According to B3LYP+SOC, Ba4CdO5 (space group I4/m) has a calculated smallest direct gap of 3.828 eV.
According to HSE, Pb3CdS4 (space group Pmn21) has a calculated smallest direct gap of 1.071 eV.
According to r²SCAN, In$_{2}$CdS$_{4}$ (space group Fd-3m) has a calculated smallest direct gap of 1.874 eV. In experiments on In2CdS4 (Fd-3m), the smallest direct gap is 2.62 eV (spinel, 300 K, allowed transition, optical).
According to HSE, HfZrSnO6 (space group I4mm) has a calculated smallest direct gap of 3.433 eV.
At the r²SCAN0 level, ZnSnP14 (space group Pnma) (-1.5% uniaxial strain along [010]) shows a calculated smallest direct gap of 2.724 eV. Experiment gives unstrained ZnSnP14 (Pnma) a band gap of 1.6 eV.
According to HSE, Pb$_{4}$CdS$_{2}$Te$_{3}$ (space group Cm) (at 4 GPa) has a calculated smallest direct gap of 1.035 eV.
At the vdW-DF-cx level, SnC$_{2}$O$_{4}$ (tin(II) oxalate) (space group C2/c) (-1.5% biaxial strain in the (001) plane, other dimensions held) shows a calculated smallest direct gap of 2.439 eV.
At the HSE level, ScTlSe$_{2}$O$_{8}$ (space group P-3m1) (on the lattice of ScTlS2O8) shows a calculated smallest direct gap of 5.781 eV.
At the mBJ level, Ruddlesden-Popper strontium orthotitanate (space group I4/mmm) (+0.5% biaxial strain in the (001) plane) shows a calculated smallest direct gap of 3.152 eV.
At the HSEsol level, CaGa$_{2}$Te$_{4}$ (space group P-42m) shows a calculated smallest direct gap of 1.314 eV and a median energy of the optical transitions of 4.995 eV.
At the HSE level, AgCdAlTe$_{3}$ (space group Cm) (-0.8% biaxial strain in the (001) plane) shows a calculated smallest direct gap of 1.310 eV, an energy relative to the unstrained cell of 0.775 meV/atom and a mean in-plane stress, positive in tension of -0.475 GPa.
According to GGA-PBEsol, PtSeO$_{4}$ (space group Cmcm) (at 2.5 GPa) has a calculated smallest direct gap of 0.318 eV.
According to HSE, dolomite (CaMgC$_{2}$O$_{6}$) (+1.6% uniaxial strain along [11-20], other dimensions held) has a calculated smallest direct gap of 7.661 eV.
According to r²SCAN0, In2Ga2PSb3 (space group P3m1) (at 2 GPa) (remark: doubtful) has a calculated smallest direct gap of 0.542 eV.
At the GW (G₀W₀@PBEsol) level, Rb2CaMgSb2 (space group P-4m2) (-0.5% uniaxial strain along [001]) shows a calculated smallest direct gap of 1.881 eV.
At the GW (G₀W₀@r²SCAN) level, Ba$_{2}$PbO$_{2}$S$_{2}$ (space group P2$_{1}$/m) shows a calculated smallest direct gap of 2.578 eV.
According to HSE, Na3Ba3Sb2Bi (space group P-62m) has a calculated smallest direct gap of 1.247 eV and a hole mass (harmonic mean over directions) of 0.267 m_e.
According to HSEsol, BaSc$_{2}$S$_{4}$O$_{12}$ (space group P-1) has a calculated smallest direct gap of 5.216 eV.
According to revM06, Cu$_{2}$ZnSnS$_{4}$ (CZTS) (space group I-4) (-3.6% uniaxial strain along [110]) has a calculated smallest direct gap of 3.128 eV.
According to HSE, AuHg$_{2}$AlS$_{4}$ (space group I-42m) has a calculated smallest direct gap of 0.971 eV.
At the DD-RSH-CAM level, Zn$_{2}$Ge$_{3}$O$_{8}$ (space group C2/m) shows a calculated smallest direct gap of 5.887 eV.
According to r²SCAN-L, thiourea (CH$_{4}$N$_{2}$S) (space group Pnma) (at 1.5 GPa) has a calculated smallest direct gap of 3.380 eV.
At the OFR2 level, C$_{6}$H$_{10}$Br$_{2}$N$_{2}$Pt (space group P2$_{1}$/c) shows a calculated smallest direct gap of 2.753 eV.
According to HSE, Bi4SSeTe4 (space group R3m) (+2% uniaxial strain along [11-20], other dimensions held) has a calculated smallest direct gap of 0.471 eV.